Crystal; Space group; System; Method; Remark; Result; observed
Sc₃InS₆; R3; -; DFT-LDA; -; direction-averaged hole mass mh (harmonic mean) 0.444 m₀; -
ZrIr₂Ga; I4/mmm; -; r2SCAN+SOC; -; average volume per atom 15.8 Å3/atom; -
AgZnPO₄; I4̄; biaxially strained by +0.8% in the (001) plane; r2SCAN+D3(BJ); without LO-TO splitting; highest Γ-point phonon frequency 1026 cm^-1; -
FeNiCu₂; P4mm; -; TM; -; "near-Fermi-level density of states (DOS, window half-width ≈ 0.2 eV) 0.636 states/eV per atom; ⟨vF⟩ 4.221 10⁵ m/s; spin polarisation of the electronic states near the Fermi level -49.85 %; largest single-site spin moment (m_max) 2.694 μB"; -
Mn5Al2; R-3m; -; hybrid DFT (HSE06); -; "near-Fermi-level density of states (DOS, window half-width ≈ 0.2 eV) 0.379 states/eV per atom; spin polarisation of the electronic states near the Fermi level -39.54 %; largest single-site spin moment (m_max) 4.335 μB"; -
ordered MgSe₀.₂₅Te₀.₇₅; R3m; biaxially strained by -1.6% in the (0001) plane; DFT (r2SCAN); -; static dielectric constant κ 7.2; -
ordered LuSc₀.₅In₀.₅N₂; P4/mmm; -; PET-MAD-S 1.6 (machine-learned potential); -; average volume per atom 12.6 Å3/atom; -
L12 PtNi₃; -; -; DFT (r2SCAN); without LO-TO splitting; highest Γ-point phonon frequency 258 cm^-1; -
ordered InP₀.₄As₀.₄Sb₀.₂; I4̄m2; -; DFT (r2SCAN); -; "density 5.270 g/cm³; average nearest-neighbor distance ⟨dNN⟩ 2.631 Å; unit cell dimension a 4.331 Å; c lattice constant 30.50 Å; average distance from the In site to its 4 nearest neighbors 2.650 Å"; -
RbYS2; P-3m1; on the lattice of RbScS2; DFT-LDA; -; calculated bandgap energy 1.85 eV; RbYS2 (R-3m): band gap = 4.04 eV (doped, band edge in photoluminescence excitation)
BaMgSe₂; P4/mmm; -; DFT (r2SCAN); doubtful: the cell and its end members may not have kept one structure; mixing enthalpy with respect to Fm3̄m MgSe and Fm3̄m BaSe 333.0 meV per atom; -
MgTaRh₂; I4/mmm; -; r2SCAN+SOC; -; E_form -0.62 eV/atom; -